DFT results

Mg3Hg2STe4 [R3m, no. 160], uniaxial [1-100] strain of +1% / SOGGA11-X / calculated band gap 2.89 eV
CsGdO2 [P63/mmc] / MACE-MPA-0 (machine-learned potential) / formation energy per atom -2.71 eV atom⁻¹
BiTe [Fm-3m, no. 225], (001) biaxial strain, ε = -0.75% / OFR2 / V/N 32.3 A^3/atom; vs lab value: unstrained BiTe (Fm-3m): volume = 33.85 Å³/atom (diffraction)
GaInAl2N4 [C2/m, no. 12] / hybrid DFT (HSE06) / unit-cell edge length a 9.988 Å / unit-cell parameter b 2.992 Å / c-axis length 5.222 Å / volumetric mass density 6.362 g/cc / mean NN distance 2.052 Å / conventional unit-cell parameter β 99.92 degrees
Ge3TeSSe4 [P3m1, no. 156] / DFT-LDA / calculated band gap 0.00 eV
Hf3Si3N8 [C2, no. 5] / hybrid DFT (HSE06) (remark: doubtful) / orientationally averaged effective hole mass (harmonic average) 3.457 m0
Sc4Ir2Mg [R-3m, no. 166] / N12 / density of states N(E) averaged over approximately EF ± 0.2 eV 0.892 states/eV per atom
Fe5Ga [P4/mmm, no. 123] / hybrid DFT (HSE06) / calculated band gap 0.00 eV
YLuN2 [P-3m1, no. 164], pressure: 12 GPa / hybrid DFT (HSE06) / onset of the high-absorption region (α ≥ 10/μm) 1.607 eV / reflectance R at λ = 589 nm 28.73 % / refractive index at a wavelength of 589 nm 2.958 / refractive index at a wavelength of 193 nm 2.381 / 193 nm extinction coefficient 0.817
Pb3FeNb2O9 [P-3m1, no. 164], at the lattice parameters of Ba3FeNb2O9 / DFT (r2SCAN) / electron spin polarization in an energy window around EF -84.63 % / highest spin moment of any atom 3.694 μB
Ta2CrFeRu2 [C2/m, no. 12] / DFT (PBEsol) / net magnetic moment μ 0.18 μB per atom
Ru2TaVO8 [Imm2] / TASK / calculated band gap 0.00 eV
NpCo2 [Fd-3m, no. 227], (001) biaxial strain, ε = +0.75% / DFT (PBEsol) / V/N 12.9 A^3/atom; vs lab value: unstrained NpCo2 (Fd-3m): volume = 14.56 Å³/atom (diffraction)
tetragonal CaTiO3 [I4/mcm, no. 140] / AM05 / calculated band gap 2.27 eV; vs lab value: CaTiO3 (Pnma): band gap = 3.3 eV (powder, diffuse reflectance)
MnPtNi2N [P4/mmm], spins parallel / N12 / calculated band gap 0.00 eV
Y6WS12 [R-3, no. 148] / MACE-MPA-0 (machine-learned potential) / V/N 23.4 A^3/atom
MgIn2SnAs4 [C2] / PET-MAD-S 1.6 (machine-learned potential) / V/N 28.1 A^3/atom
Cs2LiCoF6 [P-3m1, no. 164] / DFT (r2SCAN) / net magnetic moment μ 0.40 μB per atom
Mg4SSe2Te [C222, no. 21], C222 ordered phase / DFT (r2SCAN) / CBM effective mass 0.24 m0
Ir2Co7Ni [P3m1, no. 156] / PET-OMat-S (machine-learned potential) (remark: without LO-TO splitting) / maximum zone-center phonon frequency (no LO-TO splitting) 287 1/cm
K2BaSnI6 [R3, no. 146], pressure: 2 GPa / DFT (r2SCAN) / CBM effective mass 1.16 m0
CaLaAuSSe2 [Cmcm, no. 63] / DFT (PBEsol) / elastic Debye temperature θD 219.8 K / orientationally averaged effective hole mass (harmonic average) 0.777 m0
PuIn3 [Pm-3m] / LDA (VWN) / net magnetic moment μ 0.00 μB per atom
TlYbS2 [P63/mmc] / DFT (r2SCAN) (remark: doubtful: two programs disagree under PBEsol; 4f levels left out) / calculated band gap 1.51 eV